According to DFT (PBEsol), ordered Cd0.5Zn0.5Te(11-20) surface (#160) (8.8 Å film) has an ionization potential of 5.26 eV.
At the DFT (PBE) level, rutile TiO2(0 0 1) surface (#136) (7.4 Å film) shows an ionization potential of 5.68 eV. In experiments on the (001) surface of TiO2 (P42/mnm), the ionisation energy is 7.36 eV (single crystal, (001) face, photoelectron spectroscopy).
According to DFT-LDA, a thin (110)-oriented layer of PbS (about 8 Å thick, with Ge for the outermost Pb) has an ionization potential of 5.53 eV.
According to DFT (PBE), ScInAl2N4(11-20) surface (#156) (8.3 Å film) has an ionization potential of 4.78 eV.
According to HSE06@PBE, a sheet of Hg2GeO4 (Fddd) (1 layer) has an ionization potential of 8.21 eV.
At the DFT (PBEsol) level, PbSnSTe(11-20) surface (#160) (4.3 Å film) shows an ionization potential of 4.69 eV.
At the DFT (PBE) level, CsTlClBr(1 1 0) surface (#99) (10.3 Å film) shows an ionization potential of 5.20 eV.
At the SCAN level, a two-dimensional crystal of orthorhombic GeSe (3 layers) shows an ionization potential of 4.72 eV. When GeSe (orthorhombic (GeS-type, Pnma)) is measured, the ionisation energy is 5.47 eV (photoemission).
At the optB86b-vdW level, a sheet of SnGeSb4Te8 (P2/m) (1 layer) shows an ionization potential of 4.90 eV.
At the revTPSS level, the (001) surface of rutile GeO2 (P42/mnm) (4.3 Å film) shows an ionization potential of 6.94 eV.
According to HSE06 hybrid DFT, cuprite-type Ag2O(1 1 1) surface (10.9 Å film) has an ionization potential of 5.74 eV.
At the DFT (PBE) level, Li3PS2Se2(1 0 0) surface (#113) (9.2 Å film) shows an ionization potential of 5.94 eV.